DFT results

At the r²SCAN+rVV10 level, KAg3S2 in C2/m, monoclinic shows a bulk modulus of 41 GPa.
At the DFT-r2SCAN level, cesium lithium sulfate in P63, hexagonal shows a net moment of 0.00 μB per atom.
At the DFT-r2SCAN level, TaNF in Pmmn shows an energy of formation of -2.00 eV per atom.
At the r²SCAN+D4 level, bismuth pentafluoride in P4/nbm, tetragonal shows a volume of 10.9 Å³ per atom. Experiment gives BiF5 (I4/m) a volume of 15.26 Å³/atom (diffraction).
At the DFT-r2SCAN level, Ge2SeS3 in Pc shows a density of 3.55 g/cm³, an energy above competing phases of 35 meV/atom and a cohesive energy of 3.54 eV/atom.
According to PBEsol+DMFT at 600 K, wolframite-type iron(II) molybdate (double counting: following, kelvin: 600) has a magnetic ions' share of the states at the poorer edge of the gap by DMFT, taken as 0 if there is no gap or a wide band sets it of 13 %.
According to r²SCAN+D4, (PI3)(NH3) in Cm, monoclinic has a computed least direct gap of 1.87 eV.
According to DFT-r2SCAN, Li4FeNiSi6 in P-3m1, trigonal has a net moment of 0.00 μB per atom.
According to DFT-PBE, La5OsAl3 in P63/mcm, hexagonal has a volume of 29.4 Å³ per atom.
At the DFT-r2SCAN level, WMoO6 in Pc, monoclinic (spin-unpolarized) shows a density of 5.80 g/cm³ and a cohesive energy of 6.01 eV/atom.
According to a learned potential, on a structure that the potential relaxed and DFT didn't, Y2TcO5 in C2/m has a volume by a learned potential, on a structure that it relaxed and DFT didn't of 12.98 Å³ per atom, a formation energy by a learned potential, on a structure that it relaxed and DFT didn't of -3.121 eV per atom and an energy above rivals by a learned potential, on a structure that it relaxed and DFT didn't of -13 meV per atom.
At the r²SCAN+U level, Cs2LiV3F12 in R-3m (remark: the magnetic order is undecided) shows a net moment of 0.33 μB per atom.
According to DFT-HSE06, Te2SO7 in Pmn21, orthorhombic has a computed band gap of 4.61 eV.
According to PBE against the same mixture, CaIr4Zn2Ge2 in I4/mmm, tetragonal (compare: mixture) has an energy in PBE above the mixture of its competing phases of 44 meV per atom.
At the DFT-r2SCAN level, BaMnCr2O8 in C2/m shows a density of 3.90 g/cm³ and a cohesive energy of 5.18 eV/atom.
According to DFT-r2SCAN, CeNiPd6 in Fm-3m has an energy of formation of -0.41 eV per atom.